First-principles data

formula; space group; case; theory; remark; result; experiment
Mg3Co2Nb3; No. 189; -; r2SCAN; -; lowest zone-center optical phonon frequency (negative if imaginary) 92.86 cm⁻¹; -
SrSi2-type BaSi2; -; biaxial ε∥ = -2%, (111) plane; PBEsol; without LO-TO splitting; highest Γ-point phonon frequency 400 cm⁻¹; BaSi2 (orthorhombic, Pnma): highest zone-centre phonon = 486 cm⁻¹ (film, Raman microscopy)
Os2SrO6; No. 162; -; SevenNet-l3i5 (machine-learned potential); -; "Hill-averaged shear modulus GH 29.04 GPa; Hill-averaged Young's modulus 77.94 GPa; C11 175.2 GPa; C12 109.7 GPa; C13 46.77 GPa; C33 79.62 GPa"; -
ordered In0.125Ga0.875Se0.75S0.25; No. 156; pressure: 0.5 GPa; DD-r2SCANH; -; computed lowest direct bandgap 2.103 eV; -
TaAlO4; No. 12; -; DD-PBE0; -; computed lowest direct bandgap 7.054 eV; -
VNiInBr6; No. 149; -; HSE06; "not the ground state; without LO-TO splitting"; highest Γ-point phonon frequency 218 cm⁻¹; -
IrCrTe; No. 63; -; vdW-DF2; -; E_f -0.21 eV atom⁻¹; -
ZrSe2; No. 166; biaxial ε∥ = -1.5%, (0001) plane; HSE06+D3; -; "computed lowest direct bandgap 1.795 eV; E_strained − E_unstrained 4.913 meV/atom; avg. in-plane stress (+ = tension) -2.081 GPa"; unstrained ZrSe2 (P-3m1): smallest direct gap = 1.61 eV
Cs2KAlCl6; Fm-3m; -; HSE06; -; computed lowest direct bandgap 6.105 eV; -
ordered Rb0.5K0.5AuSe0.5S0.5; No. 38; biaxial ε∥ = +0.5%, (001) plane; r2SCAN; -; static dielectric constant 8.7; -
SnSi2; No. 141; +1.6% biaxial strain in (110), no Poisson relaxation; r2SCAN; -; computed electronic band gap 0.22 eV; -
AsSI; No. 11; -; AFQMC; -; cohesive energy of the solid 2.618 eV atom⁻¹; -